compound	space group	case	theory	calculated minimum direct energy gap [eV]	measured
α-gallium nitride	-	ε_[0001] = +1%, uniaxial	GW (G₀W₀@PBE)	3.024	unstrained GaN (P63mc): band gap = 3.5 eV (bulk)
h-boron nitride	P6_3/mmc	ε_[1-100] = +0.5%, uniaxial	GLLB-SC	6.352	BN (hexagonal (layered), P63/mmc): smallest direct gap = 6.42 eV (film, 300 K, photocurrent excitation spectroscopy)
Pb2ZrTiO6 (PZT 50/50)	P4mm	-	HSE06 hybrid DFT	4.204	-
InAl3N4	Pm	(001) biaxial strain, ε = +4.5%	HSE06@PBE	2.881	-
Sc3YIn2Ga3N9	P31m	-	DFT (PBEsol)	1.993	-
4H-zinc sulfide	P6_3mc	-	HSE06 hybrid DFT	3.417	band gap = 3.85 eV (4H)
NaCl-type cesium fluoride	-	(001) biaxial strain, ε = +1%	HSE06@PBE	7.650	-
ScAlO3 (scandium aluminate)	R-3c	-	HSE06 hybrid DFT	5.782	-